Calculated properties

With r2SCAN-L, we obtain for tetragonal BaZnSi3 (barium zinc silicide) [#119] an average volume per atom of 21 A^3/atom.

With PBEsol+DMFT, we obtain for tetragonal Mn4Pd4Ge (manganese palladium germanide) [#139] (fixed Ag4Pd4Ge cell) a long-time d-shell moment in the paramagnet (maximum over sites) of 3.904 μB and a maximum equal-time d-shell moment of 3.992 μB.

Calculations on monoclinic Sn2S2SeTe [#6] with optB88-vdW yield a density of states within about 0.4 eV of the Fermi energy of 0.180 states/eV per atom.

With r2SCAN meta-GGA, we obtain for orthorhombic Cd2InPN4 [#31] a heat of formation of -0.2 eV/atom.

Calculations on SrCu3Ag2 [P6/mmm] with SevenNet-0 (machine-learned potential) yield a lowest Γ-point phonon frequency excluding acoustic modes (imaginary reported as negative) of 21.95 cm⁻¹.

Calculations on BaSr5Si2O10 [Fmm2] (-3.6% biaxial strain in the (001) plane, other dimensions held) with SOGGA11 yield a mean clamped-ion dielectric constant of 3.628 and an isotropically averaged refractive index n(λ → ∞) of 1.905.

With RPA@r2SCAN, we obtain for tetragonal VGeP [#107] a heat of formation of -0.3 eV/atom.

Calculations on tetragonal Mg-Ta-Cu compound Mg2TaCu [#139] with HSE06 hybrid DFT yield a lowest Γ-point phonon frequency excluding acoustic modes (imaginary reported as negative) of 87.28 cm⁻¹.

With r2SCAN meta-GGA, we obtain for rhombohedral Pd-In compound PdIn [#166] a calculated density of 10.53 g/cm3, a ⟨dNN⟩ of 2.826 Å and an average distance from Pd to its 8 nearest neighbors of 2.830 Å.

Calculations on trigonal Pt4ZrS5Se5 [#156] with r2SCAN+D3(BJ) yield a computed E_gap of 0.2 eV.

Calculations on anti-ReO3 Cu3N (+1.5% [111] uniaxial strain) with AM05 (remark: without LO-TO splitting) yield a highest Γ-point phonon frequency of 672 cm⁻¹. In experiments on Cu3N (cubic anti-ReO3, Pm-3m), the highest zone-centre phonon is 629.1 cm⁻¹ (film, FTIR reflectivity and transmissivity).

With DFT-LDA, we obtain for orthorhombic AuBiOS [#67] an average volume per atom of 18 A^3/atom.

Calculations on tetragonal CrO (chromium oxide) [#131] with HSE06 hybrid DFT (remark: not the ground state; doubtful) yield an average volume per atom of 12 A^3/atom.

With PET-OMAD-S (machine-learned potential), we obtain for SnPbScI7 [Cm] a lowest Γ-point phonon frequency excluding acoustic modes (imaginary reported as negative) of 14.78 cm⁻¹.

With DFT (PBEsol), we obtain for Ga3P2Sb [I-4m2] (at 1.5 GPa) (remark: without LO-TO splitting) a highest Γ-point phonon frequency of 351 cm⁻¹. As measured, Ga3P2Sb (alloy, F-43m) has a highest zone-centre phonon of 335 cm⁻¹ (film, Raman scattering).

Calculations on trigonal Nb2CuCS2 [#156] with PBEsol+DMFT yield a long-time d-shell moment in the paramagnet (maximum over sites) of 0.090 μB, a maximum equal-time d-shell moment of 1.675 μB and a quasi-particle mass in units of the bare band mass of 1.066.